First-principles data

Compound & Space group & System & Method & Remark & Volume [Å³ per atom] & measured \\
\hline
Hf2ZrTiO8 & I-42m & - & DFT-PBE & - & 11.1 & - \\
MgZn3O4 & Amm2 & -1.6% uniaxial strain along [010] & rigid-ion Morse (force field) & - & 11.7 & - \\
Ba$_{2}$Bi$_{2}$O$_{5}$ & P2$_{1}$/c, no. 14 & - & SevenNet-l3i5 (machine-learned potential) & - & 20.0 & - \\
Sr$_{2}$ZrSnO$_{6}$ & P4/mmm, no. 123 & - & AM05 & - & 13.8 & - \\
hafnium silicate & I4$_{1}$md, no. 109 & at 20 GPa & DFT (LDA) & - & 9.3 & HfSiO4 (I41/amd) at ambient pressure: volume 10.73 Å³/atom (diffraction) \\
titanium orthosilicate & P2, no. 3 & +1.2% biaxial strain in the (001) plane & rigid-ion Morse (force field) & - & 15.9 & - \\
Sc$_{3}$AlN$_{4}$ & I4/mmm, no. 139 & -0.5% biaxial strain in the (001) plane & DFT-PBEsol & - & 10.5 & - \\
Fe$_{3}$Zn & Pm$\bar{3}$m, no. 221 & - & PET-OMat-S (machine-learned potential) & - & 12.2 & - \\
La2ScTiO6 & P4/mmm & at 4 GPa & DFT-PBE & - & 12.7 & - \\
SiGeO4 & P63mc & - & DFT-PBEsol & doubtful & 19.3 & - \\
palladium sulfide & P6$_{3}$/mmc, no. 194 & - & DFT-PBE & - & 16.5 & PdS (P42/m): volume 17.08 Å³/atom (diffraction) \\
LiAlTi$_{2}$O$_{6}$ & Pmm2, no. 25 & - & DFT-r2SCAN & - & 12.8 & - \\
In$_{3}$Al$_{5}$N$_{8}$ & P3m1, no. 156 & - & PET-OMAD-S+D3(BJ) (machine-learned potential) & - & 12.1 & - \\
InAlO$_{3}$ & R3m, no. 160 & -1.5% biaxial strain in the (10-10) plane & MACE-MPA-0 (machine-learned potential) & - & 11.1 & - \\
orthorhombic antimony selenide & - & -0.75% biaxial strain in the (100) plane & r2SCAN+D3(BJ) & - & 27.4 & unstrained Sb2Se3 (Pnma): volume 27.09 Å³/atom (diffraction) \\
BaSn$_{2}$PAs & P4mm, no. 99 & at 6 GPa & DFT-r2SCAN & - & 29.8 & - \\
ordered HfS0.5Se0.5Te & Cm & (100) biaxial strain, ε = -1% & PBE+D3(BJ) & - & 25.8 & - \\
Ce$_{2}$YScO$_{6}$ & P3m1, no. 156 & - & SevenNet-0 (machine-learned potential) & - & 14.1 & - \\
Pd$_{3}$HgCd$_{3}$Sn & Pm, no. 6 & - & DFT-PBE & - & 19.1 & - \\
Nb$_{3}$WNi$_{4}$Si$_{4}$ & Pm, no. 6 & -2.4% biaxial strain in the (001) plane & DFT (LDA) & - & 12.5 & - \\
TaCr5N6 & P-6m2 & at 6 GPa & DFT-PBE & - & 8.5 & - \\
Co$_{3}$NiSi$_{8}$ & C2/m, no. 12 & -1% biaxial strain in the (001) plane & GFN1-xTB (tight binding) & - & 13.8 & - \\
W$_{3}$MoO$_{12}$ & P4/mmm, no. 123 & - & DFT-PBEsol & - & 13.7 & - \\
Fe$_{3}$Cu & Cmmm, no. 65 & - & EAM (force field) & - & 11.9 & - \\
TaNbP$_{2}$ & Imm2, no. 44 & -1% uniaxial strain along [010] & DFT-PBEsol & - & 15.4 & - \\
Cd$_{4}$SeTe$_{3}$ & P3m1, no. 156 & - & RPBE & - & 36.7 & - \\
In$_{4}$P$_{2}$BiSb & Cm, no. 8 & - & DFT-PBEsol & - & 30.6 & - \\
Sn8S2Se3Te3 & Pmm2 & - & DFT-PBE & - & 29.8 & - \\
ZrTi3Si8 & C222 & +0.5% biaxial strain in the (001) plane & PET-OMAD-S (machine-learned potential) & - & 14.5 & - \\
NbSi$_{4}$C$_{5}$ & I$\bar{4}$m2, no. 119 & - & GFN1-xTB (tight binding) & - & 11.8 & - \\
Si3CGe2 & P3m1 & -1.5% biaxial strain in the (0001) plane & GFN1-xTB (tight binding) & - & 18.5 & - \\
cadmium metastannate & Cm, no. 8 & - & DFT (LDA) & - & 12.2 & - \\